{"compound": "Fe2CoPd", "space_group": "Cmmm", "method": "DFT (PBEsol)", "cell volume per atom [Å^3/atom]": 12.1}
{"compound": "KZnBi", "space_group": "#129", "method": "PBEsol+D3(BJ)", "cell volume per atom [Å^3/atom]": 27.6}
{"compound": "Ca3Ga3Si2SbO14", "space_group": "#150", "system": "(0001) plane strained biaxially by +3%", "method": "DFT (r2SCAN)", "cell volume per atom [Å^3/atom]": 12.9}
{"compound": "Ti2TaMo5", "space_group": "#131", "method": "PET-MAD-S 1.6 (machine-learned potential)", "cell volume per atom [Å^3/atom]": 16.1}
{"compound": "N-Nb2O5", "space_group": "#12", "measured": "Nb2O5 (C2/c): volume = 11.91 Å³/atom (diffraction)", "method": "r2SCAN+D3(BJ)-ATM", "cell volume per atom [Å^3/atom]": 14.1}
{"compound": "IrMn", "space_group": "P4/mmm", "measured": "volume = 13.53 Å³/atom (diffraction)", "method": "rVV10", "cell volume per atom [Å^3/atom]": 13.4}
{"compound": "Ta", "space_group": "#229", "system": "(111) plane strained biaxially by +1%", "measured": "unstrained Ta (Im-3m): volume = 18.06 Å³/atom (diffraction)", "method": "hybrid DFT (HSE06)", "cell volume per atom [Å^3/atom]": 18.2}
{"compound": "YLuAl2O6", "space_group": "#164", "system": "-1% axial strain in the [1-100] direction", "method": "PET-MAD-S 1.6 (machine-learned potential)", "cell volume per atom [Å^3/atom]": 11.4}
{"compound": "MoRu3Ni2", "space_group": "#38", "system": "-2% axial strain in the [100] direction", "method": "MACE-MPA-0 (machine-learned potential)", "cell volume per atom [Å^3/atom]": 13.2}
{"compound": "Ti2NbAl9", "space_group": "C2/m", "system": "+2% biaxial strain in the (001) plane", "method": "DFT (r2SCAN)", "cell volume per atom [Å^3/atom]": 16.1}
{"compound": "Mg2STe", "space_group": "#160", "method": "DFT (r2SCAN)", "cell volume per atom [Å^3/atom]": 27.8}
{"compound": "Mn14FeGa", "space_group": "#38", "method": "DFT (PBEsol)", "remark": "doubtful", "cell volume per atom [Å^3/atom]": 10.5}
{"compound": "Pb3SeTe2", "space_group": "#65", "system": "4 GPa", "method": "GFN1-xTB (tight binding)", "cell volume per atom [Å^3/atom]": 23.7}
{"compound": "La2Ir3Pd4", "space_group": "#69", "method": "DFT (r2SCAN)", "cell volume per atom [Å^3/atom]": 18.6}
{"compound": "rutile SnO2", "space_group": "#136", "system": "-0.8% axial strain in the [110] direction", "measured": "unstrained SnO2 (P42/mnm): volume = 11.92 Å³/atom (diffraction)", "method": "rigid-ion Morse (force field)", "cell volume per atom [Å^3/atom]": 11.9}
{"compound": "Sc2FeVO6", "space_group": "#146", "system": "(0001) plane strained biaxially by -2.4%", "method": "PET-OMat-S (machine-learned potential)", "cell volume per atom [Å^3/atom]": 11.0}
{"compound": "Hf2VSe4Te2", "space_group": "#12", "system": "3 GPa", "method": "rev-vdW-DF2", "cell volume per atom [Å^3/atom]": 23.2}
{"compound": "C14H4Br10", "space_group": "#2", "system": "1 GPa", "measured": "C14H4Br10 (P-1) at ambient pressure: volume = 17.65 Å³/atom (273 K, diffraction)", "method": "HSE06+D3", "cell volume per atom [Å^3/atom]": 17.0}
{"compound": "Pd5CuAg4", "space_group": "#123", "method": "PET-OMat-S (machine-learned potential)", "cell volume per atom [Å^3/atom]": 15.9}
{"compound": "YPd2Al", "space_group": "#194", "system": "(0001) plane strained biaxially by +1%", "method": "BLYP", "cell volume per atom [Å^3/atom]": 20.1}
{"compound": "NaLaNiCuAs2", "space_group": "#187", "system": "(0001) plane strained biaxially by -0.8%", "method": "PET-OMat-S (machine-learned potential)", "cell volume per atom [Å^3/atom]": 20.4}
{"compound": "C5H10N2O7P2", "space_group": "#2", "system": "2 GPa", "measured": "C5H10N2O7P2 (P-1) at ambient pressure: volume = 9.14 Å³/atom (298 K, diffraction)", "method": "r2SCAN+D3(BJ)", "cell volume per atom [Å^3/atom]": 8.3}
{"compound": "Ti4MnAg3", "space_group": "#123", "method": "DFT (r2SCAN)", "cell volume per atom [Å^3/atom]": 16.2}
{"compound": "HfTi2Se6", "space_group": "#12", "system": "(001) plane strained biaxially by -1.6%", "method": "DFT (r2SCAN)", "cell volume per atom [Å^3/atom]": 24.0}